Simulation summary

With r²SCAN, we obtain for RuTaO4 in I41md a B<sub>0</sub> of 253 GPa. Calculations on Mn8Co13Sb8 in I-4m2 with r²SCAN yield a B<sub>0</sub> of 150 GPa. Calculations on SrO in P6<sub>3</sub>/mmc with r²SCAN yield a B<sub>0</sub> of 93 GPa. Experiment gives SrO (Fm-3m) a bulk modulus of 91 GPa. With r2SCAN+rVV10, we obtain for ordered SrSe<sub>0.75</sub>S<sub>0.25</sub> in Pm-3m a B<sub>0</sub> of 48 GPa. With r²SCAN, we obtain for Cu<sub>2</sub>MgSiSe<sub>3</sub>S in Cm a B<sub>0</sub> of 70 GPa. With r²SCAN, we obtain for NaLi4Ti10B24 in P6/mmm a B<sub>0</sub> of 81 GPa. With r²SCAN, we obtain for VGaB in Cmcm a B<sub>0</sub> of 182 GPa. With r²SCAN, we obtain for Zr<sub>3</sub>C<sub>2</sub>N in P4/nmm a B<sub>0</sub> of 239 GPa. Calculations on Na<sub>2</sub>InCr<sub>2</sub>S<sub>6</sub> in C2/m with r²SCAN yield a B<sub>0</sub> of 46 GPa. Calculations on delafossite CuGaO2 in R-3m with r2SCAN+rVV10 yield a B<sub>0</sub> of 179 GPa. Experiment gives it a bulk modulus of 202 GPa (delafossite, powder). Calculations on Pt4Ag3Au5 in P-3m1 with r²SCAN yield a B<sub>0</sub> of 174 GPa. Calculations on auricupride (Cu<sub>3</sub>Au) with r²SCAN yield a B<sub>0</sub> of 161 GPa. In experiments on it, the bulk modulus is 152 GPa. Calculations on Sr<sub>2</sub>Pd<sub>2</sub>Al in Fdd2 with r²SCAN yield a B<sub>0</sub> of 54 GPa. With r²SCAN, we obtain for Cd2SnSF4 in R-3m a B<sub>0</sub> of 88 GPa. With r²SCAN, we obtain for Ba7Ir2O13 in P1 a B<sub>0</sub> of 59 GPa. Calculations on La3Al5O12 in Ia-3d with r²SCAN yield a B<sub>0</sub> of 172 GPa. Calculations on Rh2TiSn in P4/mmm with r²SCAN yield a B<sub>0</sub> of 196 GPa. With r2SCAN+rVV10, we obtain for TlReO<sub>4</sub> in Pbcn a B<sub>0</sub> of 25 GPa. Experiment gives TlReO4 (phase not stated) a bulk modulus of 26 GPa. Calculations on CsRh<sub>8</sub>Be<sub>2</sub>Al<sub>4</sub>Te<sub>2</sub> in P4/mmm with r²SCAN yield a B<sub>0</sub> of 83 GPa. Calculations on Hf<sub>3</sub>Ti<sub>4</sub>TlPbB<sub>12</sub> in P3m1 with r²SCAN yield a B<sub>0</sub> of 158 GPa. With r²SCAN, we obtain for CdInGaGeN<sub>4</sub> in I-4 a B<sub>0</sub> of 166 GPa. With r2SCAN+rVV10, we obtain for CsSe<sub>4</sub>S<sub>5</sub> in P-1 a B<sub>0</sub> of 13 GPa. With r2SCAN+rVV10, we obtain for Ge<sub>2</sub>ON<sub>2</sub> in Imm2 a B<sub>0</sub> of 82 GPa. Calculations on ordered PbHf<sub>0.8</sub>Zr<sub>0.2</sub>O<sub>3</sub> in R3m with r²SCAN yield a B<sub>0</sub> of 140 GPa.